Compound & Symmetry & Case & Method & E$_{f}$ [eV per atom] & observed \\
\hline
WMn$_{2}$Co$_{4}$Ge & I4$_{1}$/amd, No. 141 & - & DFT (r2SCAN) & -0.17 & - \\
V(P2)(PO4) & P4/n & - & r²SCAN+U & -1.58 & - \\
CaC$_{2}$ & I4/mmm, No. 139 & - & r²SCAN+rVV10 & -0.14 & formation enthalpy -59.8 kJ/mol, or -0.207 eV/atom (C11, 298 K) \\
Dy$_{2}$O$_{2}$S & P-3m1, No. 164 & - & r²SCAN+rVV10 & -3.62 & formation enthalpy -1762 kJ/mol (powder, average of compiled experimental values) \\
TlBa$_{2}$TaO$_{6}$ & Fm-3m, No. 225 & - & r²SCAN+rVV10 & -2.75 & - \\
NbKrIBr$_{4}$ & P-1, No. 2 & - & r²SCAN+rVV10 & -0.79 & - \\
Pt$_{3}$Ga & I4/mcm, No. 140 & - & DFT (PBE) & -0.44 & Pt3Ga (Pm-3m): formation enthalpy -165 kJ/mol (powder, direct synthesis calorimetry at 1373 K) \\
LiIrSe2 (lithium iridium selenide) & P-3m1 & - & r²SCAN+rVV10 & -0.75 & - \\
CrTcCl$_{6}$ & R-3, No. 148 & - & r²SCAN+rVV10 & -1.21 & - \\
Mg3Hf2O7 & P-1 & - & HSEsol & -3.20 & - \\
MgPdO$_{2}$(OH)$_{2}$ & Pm, No. 6 & - & HSE06+D3 & -1.25 & - \\
PtAsP & P2$_{1}$3, No. 198 & - & DFT (r2SCAN) & -0.68 & - \\
TaFe$_{5}$Al$_{2}$ & I4$_{1}$md, No. 109 & - & DFT (r2SCAN) & -0.14 & - \\
FeCoSi & Pnma & - & DFT (r2SCAN) & -0.28 & - \\
GdRh$_{2}$Si$_{2}$ & I4/mmm, No. 139 & - & DFT (PBE) & -1.11 & - \\
Na$_{2}$SbAsSe$_{4}$ & Pc, No. 7 & - & DFT (r2SCAN) & -0.70 & - \\
Heusler Fe2TiSn & Fm-3m & no spin & DFT (r2SCAN) & -0.07 & - \\
Zr6Ti7B16 & Immm & - & DFT (r2SCAN) & -0.85 & - \\
Ca3Ni11B4 & P6/mmm & - & DFT (r2SCAN) & -0.31 & - \\
AgNiCl$_{3}$ & R-3, No. 148 & - & DFT (r2SCAN) & -0.87 & - \\
ZrTiAl & P6$_{3}$/mmc, No. 194 & - & DFT (PBEsol) & -0.34 & - \\
KIr2SbAs & P4/nmm & - & DFT (r2SCAN) & -0.44 & - \\
K$_{2}$PtAt$_{6}$ & P4/mnc, No. 128 & - & r²SCAN+rVV10 & -0.71 & - \\
TiAsTe & Immm, No. 71 & - & r²SCAN+rVV10 & -0.79 & - \\
Ca2CoFeO6 & P21/c & - & DFT (PBE) & -1.86 & - \\
SrPS3 & P21/c & - & DFT (PBE) & -1.14 & - \\
BrCl$_7$Th$_2$ & #44 & - & r²SCAN+rVV10 & -2.25 & - \\
RbGeCl$_{3}$ & R3c, No. 161 & - & DFT (r2SCAN) & -1.49 & - \\
La$_{2}$MgRuO$_{6}$ & R-3, No. 148 & - & DFT (r2SCAN) & -2.87 & - \\
FeAl$_{4}$(PO$_{4}$)$_{5}$ & P-1, No. 2 & - & r²SCAN+rVV10 & -2.70 & - \\
KLi$_{3}$PbO$_{4}$ & P-1, No. 2 & - & DFT (r2SCAN) & -1.68 & - \\
MnScO3 & R3 & - & r²SCAN+U & -2.93 & - \\